Calculated properties

TiV₃O₈ [P2/m]
functional: PW91
remark: doubtful: it includes the strain energy of another functional's geometry
formation energy: -2.5 eV per atom

Ga₃PAs₂ [Imm2], (100) surface, 4.0-Å-thick slab
functional: PBE0@PBE
computed band gap: 3.1 eV

BaLi₂GeSe₄ [I-42m]
functional: MACE-MPA-0 (machine-learned potential)
bulk modulus: 32 GPa

hexagonal-diamond Ge [P63/mmc], (11-20) surface, 10.0 Å film, hydrogen-capped
functional: r2SCAN
distance between the film's outermost nuclei other than H: 7.910 Å
shortest distance between two atoms other than H: 2.432 Å

CsK3P2O6F2 [Pmn21]
functional: r2SCAN
mean distance from Cs to its 7 nearest neighbours: 3.051 Å

KLaHf₂O₆ [I-42m], (100) surface, 5.7-Å-thick slab
functional: PBEsol
surface energy: 1.0 J/m²

WMn₂Sn [Fm-3m], titanium substituting for tungsten, 25% Ti doping
functional: LAK
remark: doubtful: the cells may be in different spin or electronic states, so their differences needn't come from the stated change
density of states within about 0.4 eV of the Fermi level: 0.318 states/eV per atom

InAlO₃ [R3m], nitrogen substituting for oxygen (site 1 of 3), 16.7% N doping
functional: LDA
computed widest gap near the Fermi level: 0.784 eV
computed gap between filled and empty levels: 0.000 eV

Zn₂SeS [P-4m2]
functional: PBE
highest zone-centre vibration of the computed cell: 284.5 cm⁻¹
energy of mixing from ZnS and ZnSe in the F-43m structure: 10.09 meV/atom

CsKAgInCl₆ [F-43m]
functional: PBEsol
birefringence (extraordinary less ordinary index): 0.000

Ge₂SiN₄ [Pm]
functional: PBEsol
lattice constant a: 7.908 Å
lattice constant b: 3.025 Å
lattice constant c: 7.914 Å

ZnTe [F-43m], (110) surface, 10.9 Å film
functional: RPBE+D3(BJ)
ionization potential: 5.1 eV
experiment: ionisation energy 5.76 eV ((110) face)